PET-OMat-S (machine-learned potential) gives a neutral N-site vacancy (site 4 of 6) in AlIn2N6Sc3 [P3m1] (36-atom simulation cell, with respect to the elemental phases) an E_form of 3.25 eV. PBE+D3(BJ) gives the (100) facet of Ga2S2Te [I4_1md] (thickness t = 14.5 Å) (remark: doubtful: it includes the strain energy of another functional's geometry) a surface energy of 0.61 J m⁻². MACE-MPA-0 (machine-learned potential) predicts that the (001) facet of GeRuTi [P4/nmm] (thickness t = 12.1 Å) has a surface energy of 1.18 J m⁻². HSE03 predicts that a Sn substitutional on Sb in a sheet of BiSbTe3 (substitution level 1/4) has a calculated maximum gap around the Fermi energy of 0.699 eV and a calculated energy gap between occupied and unoccupied states of 0.000 eV. SevenNet-0+D3(BJ) (machine-learned potential) gives neutral interstitial F in rutile O2Sn (24-atom cell, Sn-rich growth conditions) an E_form of 0.69 eV. DFT-PBE gives BiNb2O10Ta [Amm2] a lattice parameter along the a axis of 7.253 Å, a b-axis length of 7.248 Å and a lattice parameter c of 9.639 Å. DFT (r2SCAN) gives the (001) facet of rock-salt PbTe [Fm-3m] (thickness t = 19.3 Å) a calculated lowest direct band-gap energy E_dir of 1.238 eV. Experimentally, bulk PbTe (rocksalt, Fm-3m) has a smallest direct gap of 0.32 eV (300 K). DFT-PBEsol predicts that neutral Fe on the Mn site in Co3FeMnNi3 [R-3m] (32-atom supercell) has an avg. 1NN radial relaxation around the defect (+ outward, − inward) of -0.013 Å and a max. displacement of host atoms of 0.017 Å. SCAN predicts that O substituting for N (site 2 of 8) in Ge2SiN4 [Pm] (12.5% O) has a net spin magnetisation per cell of 0.992 μB and a largest atomic spin magnetic moment of 0.335 μB. DFT (r2SCAN) gives the (11-20) facet of θ-NTa [P-6m2] (thickness t = 7.3 Å) a surface energy of 3.43 J m⁻². LAK gives neutral interstitial Te in HgSeTeZn [R3m] (28-atom supercell) a calculated maximum gap around the Fermi energy of 0.959 eV and a calculated energy gap between occupied and unoccupied states of 0.959 eV. DFT-PBE predicts that the (100) facet of Ga3Nb [I4/mmm] (thickness t = 5.7 Å) has a calculated Eg of 0.00 eV. revPBE gives the (10-10) surface of Al2NP [R-3m] (5.5 Å film) (remark: doubtful: it includes the strain energy of another functional's geometry) a surface energy of 0.16 J m⁻². DFT-PBEsol predicts that neutral interstitial As in CuPt-ordered InP0.5As0.5 (28-atom supercell) (remark: doubtful: the moment doesn't fit the electron count, so bands are partly filled on this k-mesh) has a calculated energy gap between occupied and unoccupied states of 0.000 eV. hybrid DFT (HSE06) gives a neutral O-site vacancy (site 1 of 5) in a sheet of Nb2O5 (28-atom supercell) an IP of 7.33 eV. DFT-PBE predicts that the (110) surface of AgNiAl [I4mm] (10.6 Å film) has a calculated Eg of 0.00 eV. rev-vdW-DF2 predicts that a Ba substitutional on Sr in Pt2Sr [Fd-3m] (substitution level 1/8) (remark: doubtful: it includes the strain energy of another functional's geometry) has a substitutional energy of 0.43 eV. DFT-PBEsol predicts that the (100) facet of CoNi2Si6 [Immm] (thickness t = 5.7 Å) has a WF of 4.98 eV. MACE-MPA-0+D3(BJ) (machine-learned potential) gives InAlO3 [C2/m] a Hill-averaged shear modulus GH of 65.72 GPa, a Hill-averaged Young's modulus of 171.8 GPa, a Γ-point frequency of the computational cell's topmost phonon branch of 768.0 cm-1, a νH of 0.307, a polycrystalline longitudinal sound velocity of 6.693 km/s and a speed of sound (shear waves, polycrystal) of 3.530 km/s. r²SCAN+rVV10 gives Zr substituting for Y in M-YTaO4 [C2/c] (1 in 4) a net spin magnetisation per cell of 1 μB. DFT-PBE predicts that the (10-10) facet of α-AlLiO2 (thickness t = 8.2 Å) has a WF of 5.99 eV. DFT-PBEsol predicts that the (010) surface of HfSnO4 [Cmmm] (3.5 Å film) has a calculated Eg of 0.00 eV. PBE+D3(BJ) gives a sheet of CdInAlS4 [R3m] (1 layer) a ΔHf of -0.74 eV per atom. DFT (LDA) gives Mo3ReS5TeSe2 [Pm] (remark: doubtful: it includes the strain energy of another functional's geometry) a ΔHf of -0.72 eV per atom. DFT-PBE predicts that the (100) facet of BiO8Si2Ta [I-4m2] (thickness t = 10.3 Å) has a CBM depth below vacuum of 4.19 eV. DFT-PBEsol gives NiTe2Zn [P-3m1] an average volume per atom of 20.1 A^3/atom. rev-vdW-DF2 gives a (001)-oriented slab of SeSn (thickness ≈ 12 Å) a calculated lowest direct band-gap energy E_dir of 0.526 eV. rSCAN gives the (11-20) facet of AlAsGaSb [R3m] (thickness t = 6.3 Å) a CBM depth below vacuum of 4.94 eV. PBE+D3(BJ) gives a two-dimensional (2D) nanosheet of Bi3SbTe6 [Cm] (number of layers: 2) a mean NN distance of 3.057 Å, a thickness excluding van der Waals radii of 17.65 Å and an average spacing between neighboring layers of 10.12 Å. DFT (r2SCAN) predicts that the (100) facet of tetragonal OSZr [P4/nmm] (thickness t = 3.6 Å) has an IP of 6.69 eV. HSE06@PBE gives the (100) facet of beta-AlGaO3 (thickness t = 20.9 Å) a calculated Eg of 4.27 eV. In the lab, AlGaO3 (alloy, R-3c) shows a band gap of 6.45 eV (film, XPS energy-loss onset). DFT-PBE gives the (10-10) facet of CNTi2 [R-3m] (thickness t = 3.5 Å) a mean density of states in a window of roughly ±0.2 eV centred on EF of 0.367 states/eV per atom.